- BaMnS<sub>3</sub> (P6<sub>3</sub>/mmc, No. 194), ferromagnetic configuration: PBEsol largest atomic spin magnetic moment 2.702 Bohr magnetons
- Ba<sub>3</sub>CuVO<sub>6</sub> (C2/c, No. 15): PBE+U largest atomic spin magnetic moment 1.000 Bohr magnetons
- Cs<sub>2</sub>LiFeF<sub>6</sub> (P-3m1, No. 164), using the Rb<sub>2</sub>LiFeF<sub>6</sub> cell parameters: r2SCAN largest atomic spin magnetic moment 4.230 Bohr magnetons
- AgFeF4 (P21/c): PBE+U largest atomic spin magnetic moment 4.400 Bohr magnetons
- CdMnSe2 (Cm): PBEsol largest atomic spin magnetic moment 4.140 Bohr magnetons
- cubic SrMnO<sub>3</sub>: LDA (VWN) (remark: not the ground state) largest atomic spin magnetic moment 2.460 Bohr magnetons [experiment: ordered moment 2.6 μB (cubic perovskite, for Mn)]
- Ru<sub>4</sub>CoSiP<sub>2</sub> (Pbam, No. 55): PBE largest atomic spin magnetic moment 0.000 Bohr magnetons
- SrGd<sub>2</sub>O<sub>4</sub> (Pnma, No. 62): PBE+U largest atomic spin magnetic moment 6.840 Bohr magnetons [experiment: ordered moment 6.8 μB (for Gd, 1.6 K, powder neutron diffraction)]
- PdNiAg<sub>2</sub> (Pmmm, No. 47), opposite spins on successive (010) layers: PBEsol largest atomic spin magnetic moment 0.470 Bohr magnetons
- LuV<sub>4</sub>Cr<sub>3</sub>O<sub>12</sub> (C2/m, No. 12): PBE+U largest atomic spin magnetic moment 3.710 Bohr magnetons
- Fe4Hf4Ge7 (I4/mmm): PBE largest atomic spin magnetic moment 1.340 Bohr magnetons
- CaCoV3O10 (P-1): PBE+U largest atomic spin magnetic moment 2.970 Bohr magnetons